Calculated properties

DFT (LDA) run on CaPd2P2 in No. 139 finished: DOS within ~0.2 eV of EF = 0.351 states/eV per atom
DFT-PBEsol run on rutile ZnF2 in P42/mnm, +1% biaxial strain in the (001) plane finished: strain along the (001) plane normal = -0.923 %
r2SCAN+D3(BJ) run on brucite-type H2CdO2 finished: calculated min. direct gap = 2.591 eV
DFT-PBE run on alpha-Li2O finished: calculated bandgap energy = 4.9 eV [measured: band gap = 8.0 eV (single crystal)]
revTPSS run on Na in Im-3m, at 6 GPa finished: atomic volume = 25 A^3/atom [measured: Na (Im-3m) at ambient pressure: volume = 37.98 Å³/atom (78 K, diffraction)]
MACE-MPA-0 (machine-learned potential) run on TaAs2 in No. 139 finished: ΔEf = -0.2 eV per atom
DFT (LDA) run on CdCl2-type CdBr2 in No. 166, +1.5% [11-20] uniaxial strain finished: me* = 0.23 m_0
PET-OMAD-S (machine-learned potential) run on Hf3TiNi4Sn4 in P-43m finished: atomic volume = 18 A^3/atom
PET-OMAD-S (machine-learned potential) run on ordered Sc0.5Al0.5N in No. 123 finished: transverse elastic wave velocity in the polycrystal = 6.437 km/s, Debye temperature from elastic constants = 981.9 K
DFT-PBEsol run on ScAuGe in No. 186 finished: a = 4.310 Å, cell parameter along the c axis = 6.785 Å, calculated density = 9.568 g/cm3, mean nearest-neighbour (NN) spacing = 2.659 Å, shortest Sc–neighbor distance in the first coordination shell = 2.826 Å, longest Sc bond length in the first coordination shell = 3.393 Å [measured: a = 4.308 Å (Guinier powder X-ray diffraction)]
DFT (LDA) run on Ni2AgIn in Fm-3m finished: DOS within ~0.2 eV of EF = 0.584 states/eV per atom, avg. Fermi velocity vF = 5.499 10⁵ m/s
DFT-PBEsol run on Ta2CSi in Pmm2, on the lattice of W2CSi finished: DOS within ~0.2 eV of EF = 0.579 states/eV per atom, avg. Fermi velocity vF = 3.639 10⁵ m/s, intraband plasma frequency ωp (isotropic average) = 4.547 eV, product of resistivity and electron mean free path, averaged over directions = 10.18 10⁻¹⁶ Ω m²